NASICON-type Na4Zr2Si3O12: calculated and measured properties

### Volume
| source | value | notes |
|---|---|---|
| experiment | 12.56 Å³/atom | diffraction |
| experiment | 12.87 Å³/atom | diffraction |
| r²SCAN | 12.86 Å³/atom | calculated |

### Formation energy
| source | value | notes |
|---|---|---|
| experiment | -1519.3 kcal/mol, or -3.1373 eV/atom | formation enthalpy, 298 K |
| r²SCAN | -2.984 eV/atom | calculated |